Calculated properties

Calculations on Al in Pm-3n, cubic with EAM (force field) yield a V/N of 16 Å³ per atom. Experiment gives Al (Fm-3m) a volume of 16.60 Å³/atom (diffraction). With CHGNet 0.3.0 (machine-learned potential), we obtain for SnPb3Te4 in C2/m, monoclinic ((001)-plane biaxial strain: +0.5%) a V/N of 35 Å³ per atom. With DFT-PBEsol, we obtain for Tl2NiNaF6 in I4/mmm, tetragonal a V/N of 15 Å³ per atom. With PET-MAD-S 1.6 (machine-learned potential), we obtain for antiperovskite SnBa3O ((001)-plane biaxial strain: +1.5%) a V/N of 33 Å³ per atom. In the lab, unstrained SnBa3O (Pm-3m) shows a volume of 32.34 Å³/atom (diffraction). With r2SCAN+rVV10, we obtain for GeAs2Te4 in R-3m, rhombohedral a V/N of 28 Å³ per atom. Calculations on Ca6Ba in R-3, rhombohedral with DFT (r2SCAN) yield a V/N of 46 Å³ per atom. With hybrid DFT (HSE06), we obtain for Gd3S2F4 in I4/mmm a V/N of 17 Å³ per atom. Calculations on La2UO6 in P-3m1, trigonal with DFT (r2SCAN) yield a V/N of 15 Å³ per atom. Calculations on MgAg2SiO4 in I-4, tetragonal (under an applied pressure of 8 GPa) with PET-MAD-S 1.6 (machine-learned potential) yield a V/N of 12 Å³ per atom. With PET-MAD-S 1.6 (machine-learned potential), we obtain for Cd4SSe2Te in R3m, rhombohedral a V/N of 29 Å³ per atom. Calculations on Ni2Fe7 in P-3m1, trigonal ((0001)-plane biaxial strain: +2.4%) with DFT-PBEsol yield a V/N of 11 Å³ per atom. With DFT-PBEsol, we obtain for Nb3GeN in Cmcm, orthorhombic a V/N of 14 Å³ per atom. With DFT (r2SCAN), we obtain for SnCs2Cl2At2 in I4/mmm, tetragonal a V/N of 44 Å³ per atom. Calculations on AlMgCuSe3 in Cm, monoclinic with SG4 yield a V/N of 23 Å³ per atom. With DFT-PBEsol, we obtain for Rb2PbCd2Se4 in C2/m a V/N of 30 Å³ per atom. With DFT-PBEsol, we obtain for HfAgBaNaS4 in P-42c, tetragonal a V/N of 25 Å³ per atom.